Computed values

At the DFT (LDA) level, orthorhombic SSe2Sn3 (space group #65) shows a calculated band gap of 0.00 eV.
At the GFN1-xTB (tight binding) level, tetragonal cobalt nickel silicide (CoNiSi4) (space group #123) shows a volume of 14.2 Å³/atom.
At the DFT-HSE06 level, trigonal HgMg2S2Se (space group #156) shows a calculated band gap of 2.04 eV.
At the DFT-r2SCAN level, SrCaZr2O6 (space group P4/mmm) shows a calculated smallest direct gap of 4.225 eV.
At the revPBE level, TiVSi4 (space group F222) (-1.2% biaxial strain in the (100) plane) shows a density of states within about 0.2 eV of the Fermi level of 0.315 states/eV per atom.
At the optB88-vdW level, monoclinic GeO6SiZr (space group #3) shows an electron effective mass of 0.78 m_e.
According to DFT-PBEsol, tetragonal lead titanium tin oxide (Pb3Ti2SnO9) (space group #99) (-1% biaxial strain in the (100) plane) has a lattice constant c of 12.30 Å, a density of 8.523 g/cm³, a mean distance to the nearest neighbour of 2.049 Å, a shortest distance from Pb to its first shell of neighbours of 2.513 Å, a longest distance from Pb to its first shell of neighbours of 3.087 Å and a strain normal to the (100) plane of 0.820 %.
According to DFT-PBEsol, rhombohedral aluminum sulfide (space group #167) has a hole mass (harmonic mean over directions) of 0.657 m_e.
At the DFT (LDA) level, rhombohedral InSbSe2Te (space group #160) shows a shear modulus (Hill average) of 15.82 GPa, a Young's modulus (Hill average) of 41.89 GPa, an elastic constant C11 of 83.84 GPa, an elastic constant C12 of 36.89 GPa, an elastic constant C13 of 26.13 GPa and an elastic constant C33 of 40.65 GPa.
At the PBE+D3(BJ) level, In5NP3As (space group Cc) (Cc order with 47% unlike pairs) shows a volume of 24.0 Å³/atom.
At the DFT-PBE level, monoclinic copper gallium tungsten oxide (CuGaW2O8) (space group #3) (-3% uniaxial strain along [100]) shows a longest distance from O to its first shell of neighbours of 2.229 Å and a mean transverse strain of 0.909 %.
At the DFT-PBEsol level, a 2D slab of titanium(III) oxychloride shows a density of states within about 0.2 eV of the Fermi level of 0.489 states/eV per atom.
According to PET-OMat-S (machine-learned potential), tetragonal tantalum tungsten chromium nitride (TaWCr2N2) (space group #99) has a lowest optical phonon at the zone centre (negative if imaginary) of 98.03 cm⁻¹.
At the DFT-PBE level, rhombohedral copper aluminum chromium selenide (CuAlCr2Se6) (space group #146) (remark: doubtful: it includes the strain energy of another functional's geometry) shows a formation energy of -0.44 eV/atom.
At the optB88-vdW level, strontium carbide-II (-2% uniaxial strain along [001]) shows a volume of 19.2 Å³/atom. In experiments on unstrained SrC2 (C2/c), the volume is 19.25 Å³/atom (diffraction).
According to HSE03, Cu2InAlO4 (space group P-3m1) (+1.6% biaxial strain in the (0001) plane, other dimensions held) has a calculated band gap of 1.75 eV.